Computed values

## LiC in Immm, (010)-oriented surface, 4.8 Å film
r²SCAN results
calculated band gap: 3.92 eV

## Ag in Fm-3m, (001) surface, 10.1 Å film
GGA-PBE results
density of states within about 0.2 eV of the Fermi level: 0.243 states/eV per atom

## AlCdZr2Ni4In2 in Amm2
MACE-MPA-0 (machine-learned potential) results
energy of formation: -0.28 eV per atom

## TaTiGe2Si2 in C2, (100)-oriented surface, 6.4 Å film
WC results
calculated band gap: 0.00 eV

## GaSe (gallium(II) selenide), freestanding sheet
GGA-PBE results
lattice constant a: 3.819 Å
height between the outermost atoms: 4.837 Å

## SnSi3 in P-4m2, neutral Si-on-Sn antisite defect (SiSn), 32-atom cell
GGA-PBE results
mean outward shift of the defect site's first shell of neighbours: -0.180 Å
largest shift of a host atom: 0.180 Å

## FeRbS2 in C2/c
r²SCAN results
calculated band gap: 0.00 eV

## Sn2GeSi in R3m, (11-20) surface, 4.3 Å film, hydrogen-capped
r²SCAN+D3(BJ) results
ionization potential: 5.07 eV

## GaCu3 in P63/mmc, (0001)-oriented surface, 6.4 Å film
GGA-PBE results
surface energy: 1.07 J/m²

## bcc radium, (110)-oriented surface, 17.9 Å film
r²SCAN results
density of states within about 0.2 eV of the Fermi level: 1.070 states/eV per atom

## Pt2SSe3 in Pm
r²SCAN+D3(BJ) results
volume: 20.4 Å³ per atom

## PtPdGeSi in Pmn21
LDA results
density of states within about 0.2 eV of the Fermi level: 0.247 states/eV per atom

## Li8S3O in Pm-3m
GGA-PBEsol results
highest zone-centre vibration of the computed cell: 575.0 cm⁻¹

## CdTi in P4/nmm, (100)-oriented surface, 8.6 Å film
r²SCAN results
density of states within about 0.2 eV of the Fermi level: 0.949 states/eV per atom

## anhydrite (calcium sulphate), (001)-oriented surface, 14.0 Å film
GGA-PBEsol results
electron affinity: 1.58 eV

## NiCu6Ti in Pmm2
SCAN results
calculated band gap: 0.00 eV

## Ga4InPSb4 in Cm, (010)-oriented surface, 6.4 Å film
PBEsol+D3(BJ) results
ionization potential: 4.66 eV

## MnFe3 in P-6m2, neutral Fe vacancy (next to 12 Fe), 36-atom cell
LDA results
density of states within about 0.4 eV of the Fermi level: 1.208 states/eV per atom

## Se in P3121, neutral O interstitial, 27-atom cell
PBE0@PBE results
calculated widest gap near the Fermi level: 1.610 eV
calculated gap between filled and empty levels: 1.610 eV
lab value: undoped Se (hexagonal, P3121): band gap 1.77 eV

## CoPtO2 in R-3m, under -2.25% of biaxial strain in the (0001) plane (on the ordered crystal's own axes)
PW91+U results
density of states within about 0.4 eV of the Fermi level: 0.213 states/eV per atom

## AlIn2P2Sb in Imm2, (010)-oriented surface, 8.5 Å film
PBE0@PBE results
electron affinity: 3.48 eV

## HgCdCl4 in C2/m, freestanding sheet, 2 layers
PBE+D3(BJ) results
ionization potential: 7.63 eV

## ScGaN2 in P3m1, (11-20) surface, 10.1 Å film
optB86b-vdW results
ionization potential: 4.51 eV

## GaIn2S4 in P3m1, freestanding sheet, 1 layer
LDA results
density of states within about 0.2 eV of the Fermi level: 0.419 states/eV per atom

## Ag2BrI in R3m, (11-20)-oriented surface, 4.5 Å film
PET-MAD-S 1.6+D3(BJ) (machine-learned potential) results
surface energy: 0.20 J/m²

## AlGaIn2N4 in P3m1, (11-20)-oriented surface, 6.7 Å film
GGA-PBE results
electron affinity: 4.46 eV

## VWSi4 in C2/m, (100) surface, 7.9 Å film
GGA-PBE results
surface energy: 2.25 J/m²

## InGaN2 in Pmc21, (010) surface, 17.7 Å film
PBEsol+D3(BJ) results
ionization potential: 5.21 eV

## α-cristobalite silicon dioxide in P41212, (001)-oriented surface, 7.0 Å film
GGA-PBE results
electron affinity: 4.55 eV
lab value: SiO2 (phase not stated): electron affinity 0.9 eV

## L12 Ni3Mn
GGA-PBEsol results
density of states within about 0.4 eV of the Fermi level: 1.061 states/eV per atom
spin polarisation near the Fermi level: 3.94 %
largest spin moment on one atom: 3.119 μB
lab value: ordered moment 3.2 μB (for Mn, ordered alloy)

## Li2K4AsP in Amm2
GGA-PBE results
calculated band gap: 0.79 eV

## pyrochroite H2MnO2
SCAN results
remark: not the ground state
largest spin moment on one atom: 4.472 μB
lab value: ordered moment 4.95 μB (for Mn, at a low temperature)